crystal, symmetry, system, functional, remark, ionization potential [eV], experimental value
PtS4Sn, #10, "isolated sheet, 3 layers", LDA, -, 5.98, -
BaHfTe3, #62, "(1 0 0) surface plane, 16.1 Å film", PBE, -, 5.11, -
ordered In0.4Al0.6As, #160, "(11-20) surface plane, 6.2 Å film", PBEsol, -, 5.20, -
Bi2GeTe4, #160, "isolated sheet, 1 layer", HSE06, doubtful, 5.59, -
hexagonal germania, -, "(0001) surface plane, 7.5 Å film", HSE06, -, 9.49, -
CdZnTe2, P3m1, "(11-20) surface, 4.5 Å film", HSE06@PBE, -, 6.12, -
ordered GaSe0.5S0.5, -, isolated sheet, PBE, doubtful, 5.91, -
AlAsGaP, #156, "(11-20) surface plane, 5.9 Å film", HSE06@PBE, -, 5.91, -
α-lead monoxide, -, "isolated sheet, 4 layers", LAK, -, 4.21, -
tetragonal zirconium dioxide, -, "(1 0 0) surface plane, 9.1 Å film", HSE03, -, 5.86, -
delta-gallium(II) selenide, -, "isolated sheet, 2 layers", LDA, -, 5.70, GaSe (P-6m2): ionisation energy = 5.4 eV (ultraviolet photoemission in ultrahigh vacuum)
cubic silver(I) oxide, -, "(1 1 1) surface plane, 5.4 Å film", revPBE, -, 5.28, -